First-principles data

Formula; Symmetry; System; Functional; Remark; Result; measured
CdIn2O4; I41/amd; Pt substituting for In, 1 in 8; HLE16; doubtful: the moment doesn't fit the electron count, so bands are partly filled on this k-mesh; "net spin moment of the cell 0.889 μB; largest spin moment on one atom 0.413 μB"; -
SrCaRhAgN; Pmmm; -; r2SCAN+SOC; -; "density of states within about 0.4 eV of the Fermi level 0.371 states/eV per atom; energy of mixing from Ca2RhAgN and Sr2RhAgN in the P4/mmm structure 16.29 meV/atom"; -
Pb2SeTe; Pmmn; (100) surface, 4.4 Å film; HSE12; -; calculated band gap 1.72 eV; bulk PbSe0.5Te0.5 (alloy, Fm-3m): band gap 0.3 eV (300 K, optical gap)
tetragonal SnPb4Se2Te3(100) slab; I4mm, no. 107; 4.4 Å film; PBEsol; -; calculated band gap 1.03 eV; -
Fe6Co; R-3m; (0001) surface, 11.3 Å film; PBEsol; -; "mean distance to the nearest neighbour 2.360 Å; distance between the film's outermost nuclei 10.25 Å; shortest distance between two atoms 2.313 Å"; -
monoclinic Al4InAs3Sb2(010) slab; Cm, no. 8; 6.3 Å film; MS-B86bl; -; ionization potential 5.18 eV; -
TiNb2Ge6; C222; -; MACE-MPA-0 (machine-learned potential); -; lowest optical phonon at the zone centre (negative if imaginary) 114.2 cm⁻¹; -
monoclinic Al7Ti3; C2/m, no. 12; -; r2SCAN; -; "lattice constant a 14.48 Å; lattice constant b 3.897 Å; lattice constant c 5.630 Å; density 3.524 g/cm³; mean distance to the nearest neighbour 2.727 Å; β of the conventional cell 99.58 °"; -
Al8PAs5Sb2; Cm; neutral Al vacancy (site 5 of 8), 32-atom cell, from the pure elements; PET-OMat-S (machine-learned potential); -; formation energy 2.56 eV; -
cubic Fe2HfGe(110) slab; Fm-3m, no. 225; 8.4 Å film; r2SCAN; -; magnetic moment 1.03 μB/atom; -
hexagonal Sn2Pd6Sc; P-62m, no. 189; neutral O interstitial, 27-atom cell, from the pure elements; PBEsol; -; formation energy -1.28 eV; -
monoclinic Zn3NiPt; C2/c, no. 15; -; HSE06; -; calculated band gap 0.00 eV; -